PBEsol run on Sr₂BiTaO₆ [P4/mmm, No. 123] finished: density of states N(E) averaged over approximately E_F ± 0.2 eV = 0.107 states/eV per atom
PBE run on Pd₂Au₃Cd₂Si₃ [P2/m, No. 10], constrained to the Pd₂Au₃In₂Si₃ lattice (remark: doubtful) finished: density of states N(E) averaged over approximately E_F ± 0.2 eV = 0.366 states/eV per atom
PBEsol run on Ta3Mo3N4 [P4mm], +6.75% shear strain between [001] and [110] finished: density of states N(E) averaged over approximately E_F ± 0.2 eV = 0.325 states/eV per atom, strain-induced change in total energy = 23.27 meV/atom, tangential stress = 9.713 GPa
LDA+SOC run on hcp Nb [P6₃/mmc, No. 194] finished: density of states N(E) averaged over approximately E_F ± 0.2 eV = 1.419 states/eV per atom
LDA run on 1T-PtSe2 [P-3m1], -1% biaxial strain in the (0001) plane finished: density of states N(E) averaged over approximately E_F ± 0.2 eV = 0.254 states/eV per atom, average Fermi velocity = 4.749 10⁵ m/s
LDA run on Hf₂Nb₃ [Fmmm, No. 69], under biaxial strain of +1.5% in the (100) plane finished: density of states N(E) averaged over approximately E_F ± 0.2 eV = 1.579 states/eV per atom
r2SCAN+rVV10 run on CuGaO₂ [Cmc2₁, No. 36], under biaxial strain of +1.5% in the (001) plane finished: density of states N(E) averaged over approximately E_F ± 0.2 eV = 0.333 states/eV per atom
r2SCAN run on MoP [P-6m2] finished: density of states N(E) averaged over approximately E_F ± 0.2 eV = 0.372 states/eV per atom, average Fermi velocity = 6.427 10⁵ m/s
r2SCAN+rVV10 run on SrRuO₃ [Pm-3m, No. 221], constrained to the SrNbO₃ lattice finished: density of states N(E) averaged over approximately E_F ± 0.2 eV = 0.261 states/eV per atom, degree of spin polarisation around E_F = -46.14 %, highest spin magnetic moment among all atomic sites = 1.853 μ_B; vs experiment: unstrained SrRuO3 (Pnma): ordered moment = 1.4 μB (for Ru, neutron powder diffraction)
rSCAN run on SnC [P3m1, No. 156] finished: density of states N(E) averaged over approximately E_F ± 0.2 eV = 0.087 states/eV per atom
PBE run on FeCo3 [Cmmm], +1.5% uniaxial strain along [001] finished: density of states N(E) averaged over approximately E_F ± 0.2 eV = 1.007 states/eV per atom, average Fermi velocity = 3.081 10⁵ m/s, degree of spin polarisation around E_F = -68.04 %, highest spin magnetic moment among all atomic sites = 2.510 μ_B
PBE run on HfRh3 [Pm-3m] finished: density of states N(E) averaged over approximately E_F ± 0.2 eV = 0.923 states/eV per atom, average Fermi velocity = 4.142 10⁵ m/s
WC run on RhCo₂ [P-3m1, No. 164] finished: density of states N(E) averaged over approximately E_F ± 0.2 eV = 1.054 states/eV per atom, degree of spin polarisation around E_F = -6.48 %, highest spin magnetic moment among all atomic sites = 1.697 μ_B
LDA run on In₂BiF [P4/nmm, No. 129] finished: density of states N(E) averaged over approximately E_F ± 0.2 eV = 0.273 states/eV per atom
LDA run on SnGe₉ [Imm2, No. 44], under uniaxial strain of -0.8% in the [001] direction finished: density of states N(E) averaged over approximately E_F ± 0.2 eV = 0.024 states/eV per atom, strain-induced change in total energy = 0.382 meV/atom, axial stress under uniaxial loading (tensile positive) = -0.656 GPa
revPBE run on BaSi₂ [I4₁/amd, No. 141] finished: density of states N(E) averaged over approximately E_F ± 0.2 eV = 0.328 states/eV per atom